{"formula": "breithauptite (nickel monoantimonide)", "sg": "P6_3/mmc", "observed": "volume 17.28 Å³/atom (diffraction)", "xc": "DFT-PBE", "volume [Å³/atom]": 17.7}
{"formula": "GaAlP2", "sg": "P3m1", "xc": "PET-MAD-S 1.6 (machine-learned potential)", "volume [Å³/atom]": 20.4}
{"formula": "Ga2SeS", "sg": "P-6m2", "case": "-1.6% uniaxial strain along [11-20]", "xc": "PET-MAD-S 1.6+D3(BJ) (machine-learned potential)", "volume [Å³/atom]": 22.6}
{"formula": "HfTi3Si8", "sg": "C222", "case": "+2% biaxial strain in the (001) plane", "xc": "PET-MAD-S 1.6 (machine-learned potential)", "volume [Å³/atom]": 14.9}
{"formula": "NbNiGe2Si2", "sg": "C2", "case": "at 5 GPa", "xc": "DFT-PBEsol", "volume [Å³/atom]": 14.0}
{"formula": "W3CrO12", "sg": "Pmm2", "xc": "SevenNet-l3i5 (machine-learned potential)", "volume [Å³/atom]": 14.1}
{"formula": "AuCu2AsTe4", "sg": "P-42m", "xc": "DFT-PBE", "volume [Å³/atom]": 28.8}
{"formula": "cubic PbVO3", "sg": "Pm-3m", "case": "alternating spin-up and spin-down (001) planes", "observed": "PbVO3 (P4mm): volume 13.45 Å³/atom (90 K, diffraction)", "xc": "DFT-PBE", "volume [Å³/atom]": 11.9}
{"formula": "IrCoSi2", "sg": "Pmn21", "xc": "DFT-PBE", "volume [Å³/atom]": 13.1}
{"formula": "KBaSnNbO6", "sg": "F-43m", "xc": "DFT-PBEsol", "volume [Å³/atom]": 13.4}
{"formula": "Al2PAs", "sg": "P3m1", "case": "at 1.5 GPa", "xc": "PET-OMat-S (machine-learned potential)", "volume [Å³/atom]": 21.7}
{"formula": "ScInGa2Al2N6", "sg": "Cm", "case": "(100) biaxial strain, ε = +1%", "xc": "MACE-MPA-0 (machine-learned potential)", "volume [Å³/atom]": 12.6}
{"formula": "Sn2CS2", "sg": "I4/mmm", "xc": "DFT (LDA)", "volume [Å³/atom]": 17.3}
{"formula": "ZnInGe", "sg": "F-43m", "xc": "DFT-PBEsol", "volume [Å³/atom]": 21.8}
{"formula": "TiV2NbO8", "sg": "Cmmm", "case": "uniaxial strain ε = -0.5% along [100]", "xc": "DFT-PBE", "volume [Å³/atom]": 10.7}
{"formula": "Ho3Gd2Mn15", "sg": "R-3m", "xc": "PBE+U", "volume [Å³/atom]": 17.4}